Calculations on rhombohedral iron ruthenium sulfide Fe3RuS8 (R-3) (temperature: 300) with r²SCAN+rVV10 yield a c-axis lattice thermal conductivity at room temperature from the Boltzmann transport equation with r2SCAN of 32.97 W/m·K.

With r²SCAN+rVV10, we obtain for rhombohedral ZnGaAsS (R3m) (temperature: 300) a c-axis lattice thermal conductivity at room temperature from the Boltzmann transport equation with r2SCAN of 21.63 W/m·K.

With DFT (r2SCAN), we obtain for rock-salt MgSe (Fm-3m) (temperature: 300, grain: 20) a c-axis lattice thermal conductivity at room temperature from the Boltzmann transport equation with r2SCAN of 10.80 W/m·K.

Calculations on trigonal cesium sodium tin antimonide CsNa2Sn3Sb3 (P3m1) (temperature: 300) with r²SCAN+rVV10 yield a c-axis lattice thermal conductivity at room temperature from the Boltzmann transport equation with r2SCAN of 0.57 W/m·K.

Calculations on orthorhombic ScSbO4 (Cmmm) (temperature: 300) with DFT (r2SCAN) yield a c-axis lattice thermal conductivity at room temperature from the Boltzmann transport equation with r2SCAN of 52.46 W/m·K.

With DFT (r2SCAN), we obtain for tetragonal lithium copper vanadium sulfide Li2CuVS4 (P-42m) (temperature: 300) a c-axis lattice thermal conductivity at room temperature from the Boltzmann transport equation with r2SCAN of 11.50 W/m·K.

Calculations on tetragonal CuPN2 (I-42d) (temperature: 300) with DFT (r2SCAN) yield a c-axis lattice thermal conductivity at room temperature from the Boltzmann transport equation with r2SCAN of 17.05 W/m·K.

With DFT (r2SCAN), we obtain for tetragonal sodium indium telluride NaInTe2 (I-42d) (temperature: 300) a c-axis lattice thermal conductivity at room temperature from the Boltzmann transport equation with r2SCAN of 0.71 W/m·K.

Calculations on monoclinic aluminum molybdenum oxide AlMoO4 (C2/m) (temperature: 300) with DFT (r2SCAN) yield a c-axis lattice thermal conductivity at room temperature from the Boltzmann transport equation with r2SCAN of 22.96 W/m·K.

With DFT (r2SCAN), we obtain for La4YbSi3O13 (P63) (temperature: 300) a c-axis lattice thermal conductivity at room temperature from the Boltzmann transport equation with r2SCAN of 1.76 W/m·K.

Calculations on WSeS (P-6m2) (temperature: 300) with r²SCAN+rVV10 yield a c-axis lattice thermal conductivity at room temperature from the Boltzmann transport equation with r2SCAN of 1.56 W/m·K and an isotope effect P = κ_pure/κ_nat − 1 on the lattice thermal conductivity at room temperature in vdW-corrected r2SCAN of 22.3 %.

Calculations on ZnBe2Se3 (Imm2) (temperature: 300, grain: 20) with r²SCAN+rVV10 yield a c-axis lattice thermal conductivity at room temperature from the Boltzmann transport equation with r2SCAN of 23.33 W/m·K.

With DFT (r2SCAN), we obtain for trigonal indium gallium nitride In4Ga3N7 (P31) (temperature: 300, grain: 20) a c-axis lattice thermal conductivity at room temperature from the Boltzmann transport equation with r2SCAN of 37.83 W/m·K.

With r²SCAN+rVV10, we obtain for monoclinic cadmium telluride CdTe3 (C2/c) (temperature: 300) a c-axis lattice thermal conductivity at room temperature from the Boltzmann transport equation with r2SCAN of 0.49 W/m·K.

Calculations on Y2CF2 (P63mc) (temperature: 300) with DFT (r2SCAN) yield a c-axis lattice thermal conductivity at room temperature from the Boltzmann transport equation with r2SCAN of 2.07 W/m·K.

Calculations on tetragonal BeCP2 (I-42d) (temperature: 300) with r²SCAN+rVV10 yield a c-axis lattice thermal conductivity at room temperature from the Boltzmann transport equation with r2SCAN of 151.28 W/m·K.

With r²SCAN+rVV10, we obtain for rhombohedral Ge2TeSe (R3m) (temperature: 300) a c-axis lattice thermal conductivity at room temperature from the Boltzmann transport equation with r2SCAN of 1.37 W/m·K. In experiments on Ge2TeSe (alloy, R3m), the thermal conductivity is 1 W/(m K) (300 K, less the electrons' part).

Calculations on tetragonal Cd2SeS (I-42d) (temperature: 300, grain: 50) with DFT (r2SCAN) yield a c-axis lattice thermal conductivity at room temperature from the Boltzmann transport equation with r2SCAN of 7.63 W/m·K and a r2SCAN lattice thermal conductivity for 50 nm grains normalized to the bulk value at room temperature of 30 %.

With r²SCAN+rVV10, we obtain for InAlSb2 (P-4m2) (temperature: 300) a c-axis lattice thermal conductivity at room temperature from the Boltzmann transport equation with r2SCAN of 13.17 W/m·K.

Calculations on rhombohedral Mg2SeS (R-3m) (temperature: 300) with r²SCAN+rVV10 yield a c-axis lattice thermal conductivity at room temperature from the Boltzmann transport equation with r2SCAN of 5.93 W/m·K and an isotope effect P = κ_pure/κ_nat − 1 on the lattice thermal conductivity at room temperature in vdW-corrected r2SCAN of 3.4 %.

Calculations on chalcopyrite BeSiN2 (I-42d) (temperature: 300) with DFT (r2SCAN) yield a c-axis lattice thermal conductivity at room temperature from the Boltzmann transport equation with r2SCAN of 205.03 W/m·K.

Calculations on tetragonal zinc beryllium telluride ZnBe2Te3 (I-4m2) (temperature: 300) with r²SCAN+rVV10 yield a c-axis lattice thermal conductivity at room temperature from the Boltzmann transport equation with r2SCAN of 15.20 W/m·K.

With DFT (r2SCAN), we obtain for Al4B6O15 (R3) (temperature: 300) a c-axis lattice thermal conductivity at room temperature from the Boltzmann transport equation with r2SCAN of 23.31 W/m·K and a phonon thermal conductivity divided by linear expansion coefficient at room temperature from r2SCAN of 3.76 MW/m.

With DFT (r2SCAN), we obtain for MgAu2O4 (C2/c) (temperature: 300) a c-axis lattice thermal conductivity at room temperature from the Boltzmann transport equation with r2SCAN of 7.29 W/m·K.